Calculated properties

At the PBE0@PBE level, a (110) film of InAs (thickness ≈ 9 Å, Sb substituted for the outermost As) shows a calculated direct band gap of 1.861 eV.
At the DFT (PBEsol) level, the 2H-Si(0001) surface (slab thickness 9.5 Å, H-passivated) shows a calculated direct band gap of 1.386 eV. When Si (Fd-3m) is measured, the smallest direct gap is 3.35 eV (298 K, unstrained, E0' transition at zone centre).
According to DFT (PBEsol), the (11-20) surface of LiInS2 [R3m] (5.6 Å film) has a calculated direct band gap of 2.253 eV. In experiments on bulk LiInS2 (orthorhombic wurtzite-type (beta-NaFeO2 type), Pna21), the band gap is 3.72 eV (single crystal, 80 K, optical absorption edge).
At the optB88-vdW level, the CuPt-ordered GaAs0.5Sb0.5(11-20) surface (d_slab = 6.4 Å) shows a calculated direct band gap of 0.536 eV. Experiment gives bulk GaAs0.5Sb0.5 (alloy, F-43m) a band gap of 0.81 eV.
At the DFT (PBE) level, the (10-10) surface of InScO3 [P63/mmc] (9.0 Å film) shows a calculated direct band gap of 1.721 eV.
According to PBE+D3(BJ), a sheet of ordered W0.5Mo0.5Se2 [#59] (1-layer slab) has a calculated direct band gap of 1.525 eV. When bulk W0.5Mo0.5Se2 (alloy, P63/mmc) is measured, the smallest direct gap is 1.56 eV (optical absorption at room temperature).
At the HSE06@PBE level, HfSnO4 [P21/m] shows a calculated direct band gap of 4.384 eV.
According to PBE+D3(BJ), a sheet of ordered In0.75Ga0.25Te0.5Se0.5 [#8] (2L) has a calculated direct band gap of 0.925 eV.
At the r²SCAN+D3(BJ) level, ordered MgSn0.5Si0.5N2 [#82] shows a calculated direct band gap of 2.942 eV.
According to LAK, half-Heusler ZrNiSn has a calculated direct band gap of 1.278 eV. Experimentally, ZrNiSn (F-43m) has a smallest direct gap of 1.0 eV (half-Heusler, single crystal, optical reflectivity with Kramers-Kronig analysis).
According to PBE+D3, a (11-20) film of InGaNAs (about 8 Å thick (on the ordered crystal's own axes)) has a calculated direct band gap of 0.571 eV.
According to GLLB-SC, the SrCd2P2(0001) surface [#164] (d_slab = 22.0 Å) has a calculated direct band gap of 1.583 eV. In experiments on SrCd2P2 (P-3m1), the band gap is 1.29 eV (a direct gap, at 298 K, by photoluminescence, on a powder).